Simulation summary

HfZrAsP (space group R3m, No. 160) by LAK → energy of formation -1.3 eV/atom
Be2Ti (space group P6/mmm, No. 191) by r²SCAN → energy of formation -0.2 eV/atom
ZrAuSn2 (space group P4/mmm) by PBEsol → energy of formation -0.4 eV/atom
Zn3CdO2Se2 (space group C2, No. 5) by SevenNet-0 (machine-learned potential) → energy of formation -0.9 eV/atom
LaScAuSi2 (space group I-4m2) by LAK (remark: doubtful: it includes the strain energy of another functional's geometry) → energy of formation -0.7 eV/atom
ZrNbGe2Sb2 (space group P4mm) by BEEF-vdW → energy of formation -0.4 eV/atom
CsHg4P2As (space group P4/mmm, No. 123) by optB88-vdW → energy of formation -0.1 eV/atom
TaTi2Si3C6 (space group P3m1, No. 156) by vdW-DF2 (remark: doubtful: it includes the strain energy of another functional's geometry) → energy of formation -0.2 eV/atom
Cd2TlPN4 (space group Pmn21, No. 31) by r²SCAN → energy of formation 0.0 eV/atom
Sc3ZnGa2 (space group P4/mmm, No. 123) by HSE06 (remark: doubtful: it includes the strain energy of another functional's geometry) → energy of formation -0.6 eV/atom
CdTlF6 (space group P-1, No. 2) by rVV10 (remark: doubtful: it relaxed to a cell whose proportions differ from the given one's by over 8%) → energy of formation -1.7 eV/atom
CsTaOBrF3 (space group P1, No. 1) by r2SCAN+D3(BJ) → energy of formation -3.0 eV/atom
orthorhombic vanadia (space group Pmmn, No. 59) by r2SCAN+D3(BJ) → energy of formation -2.5 eV/atom; vs expt.: formation enthalpy = -1551 kJ/mol (powder, 298 K, standard enthalpy quoted from the CRC Handbook)
Ag4Sn2Se3STe2 (space group P1) by SevenNet-0+D3(BJ) (machine-learned potential) → energy of formation -0.2 eV/atom
anti-CdI2-type ditantalum carbide by HSE06 → energy of formation -0.8 eV/atom; vs expt.: formation enthalpy = -210 kJ/mol (298.15 K)
Ni5InP (space group P4/mmm, No. 123) by HSE06 (remark: doubtful: it includes the strain energy of another functional's geometry) → energy of formation -0.4 eV/atom
Zr2Ti2PbSb (space group I4mm, No. 107) by vdW-DF3-opt1 → energy of formation -0.4 eV/atom
FeB-type HfSi (space group Pnma) by LDA (remark: doubtful: it includes the strain energy of another functional's geometry) → energy of formation -0.9 eV/atom; vs expt.: formation enthalpy = -142 kJ/mol (298 K)
HfZrMoGa (space group P4mm, No. 99) by SCAN → energy of formation -0.4 eV/atom
TiP2O6F2 (space group P-3m1, No. 164) by LDA (remark: doubtful: it relaxed to a cell whose proportions differ from the given one's by over 8%) → energy of formation -2.8 eV/atom
CdTl4Sb4Te (space group R3m, No. 160) by r²SCAN → energy of formation 0.0 eV/atom
Al4S4IClBr2 (space group P1, No. 1) by PET-OMat-S+D3(BJ) (machine-learned potential) → energy of formation -1.2 eV/atom
AuBiOSe (space group Cmme) by HSE06 → energy of formation -0.6 eV/atom
CsLuGaF7 (space group Amm2, No. 38) by LDA (remark: doubtful: it includes the strain energy of another functional's geometry) → energy of formation -3.4 eV/atom